Calculated properties

PBEsol+DMFT gives Sn₅GaMn₆Zr [P6̄m2] (lattice parameters set to ZrMn₆GaPb₅ values) a theoretical bandgap energy of 0.00 eV.

MS-B86bl gives HfZrTaO6 [I4mm] a theoretical bandgap energy of 0.00 eV.

r²SCAN+SOC predicts that Cu₃Pd₅ [P4/mmm] (shear strain of +0.75% between the [100] and [001] directions) has a theoretical bandgap energy of 0.00 eV.

rev-vdW-DF2 gives coronene (C₂₄H₁₂) a theoretical bandgap energy of 2.35 eV. Experimentally, C24H12 (P21/c) has an optical gap of 2.8 eV (film, 100 nm, electron energy-loss spectroscopy).

HSE06 predicts that Cd2PbS3 [P-3m1] has a theoretical bandgap energy of 1.33 eV.

M06 gives AuAgK₂Rb₂P₂ [Pm] (+1.5% biaxial strain parallel to (010), zero out-of-plane strain) a theoretical bandgap energy of 2.39 eV.

GW (G0W0@r²SCAN) predicts that LiSr2AgP2 [Pmma] has a theoretical bandgap energy of 1.20 eV.

PBEsol predicts that Sn₂CaS₃ [P3̄m1] (at a pressure of 3 GPa) has a theoretical bandgap energy of 0.18 eV.

HSE06+D3 predicts that Sn₃SiS₄Se₄ [P2/m] has a theoretical bandgap energy of 1.44 eV.

optPBE-vdW predicts that CuPd₃Mg₄ [Cmmm] has a theoretical bandgap energy of 0.00 eV.

HSE06+D3 gives GeI₃ [R3̄] (at a pressure of 2 GPa) a theoretical bandgap energy of 2.52 eV.

HSE12s predicts that Sn₄Cu₂VZr [P4mm] (lattice parameters set to ZrVCu₂Ge₄ values) has a theoretical bandgap energy of 0.00 eV.

r²SCAN+SOC predicts that Zn₆Zr₃HfSc₂ [I4mm] (+2% biaxial strain parallel to (001), zero out-of-plane strain) has a theoretical bandgap energy of 0.00 eV.

HSE06+D3 gives C₂H₆Hg [P2₁/c] (lattice parameters set to C₂H₆Zn values) a theoretical bandgap energy of 5.27 eV.

GW (G0W0@r²SCAN) gives Ti₂ZrBa₃O₉ [Amm2] a theoretical bandgap energy of 3.55 eV.

PBEsol+DMFT gives Co₂N [P3̄1m] a theoretical bandgap energy of 0.00 eV.

HSE03 gives Mo₂SSe₂Te [P3m1] ((0001)-plane biaxial strain: +3%) a theoretical bandgap energy of 0.21 eV.

rev-vdW-DF2 predicts that TiSOCl₆ [P1̄] (at a pressure of 1 GPa) has a theoretical bandgap energy of 2.22 eV.

DD-RSH-CAM predicts that α-CO (at a pressure of 1.5 GPa) has a theoretical bandgap energy of 11.87 eV.

TASK predicts that MgSrSi [Pnma] has a theoretical bandgap energy of 0.58 eV.

HSE06 gives Al₄ZnAs₄S [R3m] ((0001)-plane biaxial strain: -3.6%) a theoretical bandgap energy of 1.70 eV.

PBEsol gives CaLaScCu6 [P6/mmm] a theoretical bandgap energy of 0.00 eV.

r2SCAN predicts that Nb₂Si [I4/mcm] has a theoretical bandgap energy of 0.00 eV.

MS-B86bl gives VNbY₂O₈ [I4̄m2] ((110)-plane biaxial strain: +1%) a theoretical bandgap energy of 3.75 eV.